{"compound": "lutetium monosilicide", "space_group": "No. 63", "method": "MACE-MPA-0 (a learned potential that was trained on PBE), at its own relaxed structure and not DFT's", "volume per atom [Å^3/atom]": 20.5}
{"compound": "terbium(III) phosphate", "space_group": "No. 141", "method": "r2SCANh", "volume per atom [Å^3/atom]": 12.0, "experimental value": "volume 12.19 Å³/atom (diffraction)"}
{"compound": "η-AuSn₄", "space_group": "No. 68", "method": "vdW-DF3-opt2", "volume per atom [Å^3/atom]": 25.7, "experimental value": "AuSn4 (Aea2): volume 24.84 Å³/atom (diffraction)"}
{"compound": "Ti₂GeC MAX phase", "method": "r2SCANh", "volume per atom [Å^3/atom]": 13.2}
{"compound": "clathrate-I Ba₄Au₃Ge₂₀", "method": "revPBE", "volume per atom [Å^3/atom]": 25.0, "experimental value": "volume 23.32 Å³/atom (diffraction)"}
{"compound": "antifluorite dilithium sulfide", "method": "r2SCAN+D4", "volume per atom [Å^3/atom]": 15.2, "experimental value": "volume 15.62 Å³/atom (diffraction)"}
{"compound": "Ti₂CS", "space_group": "No. 194", "method": "MS2", "volume per atom [Å^3/atom]": 12.4, "experimental value": "volume 12.49 Å³/atom (diffraction)"}
{"compound": "cesium lutetium selenide CsLu₇Se₁₁", "space_group": "No. 64", "method": "B3LYP", "volume per atom [Å^3/atom]": 30.2, "experimental value": "volume 28.19 Å³/atom (293 K, diffraction)"}
{"compound": "hexacarbonylchromium(0)", "space_group": "No. 62", "method": "PBE0", "volume per atom [Å^3/atom]": 19.1, "experimental value": "volume 14.88 Å³/atom (11 K, diffraction)"}
{"compound": "alpha-dicobalt silicate", "method": "vdW-DF3-opt2", "volume per atom [Å^3/atom]": 10.2, "experimental value": "volume 10.56 Å³/atom (300 K, diffraction)"}
{"compound": "spinel cadmium thiochromite", "method": "vdW-DF-cx", "volume per atom [Å^3/atom]": 18.9, "experimental value": "volume 19.05 Å³/atom (diffraction)"}
{"compound": "barium tin sulfide Ba₈Sn₄S₁₅", "space_group": "No. 29", "method": "HSE06", "volume per atom [Å^3/atom]": 29.5}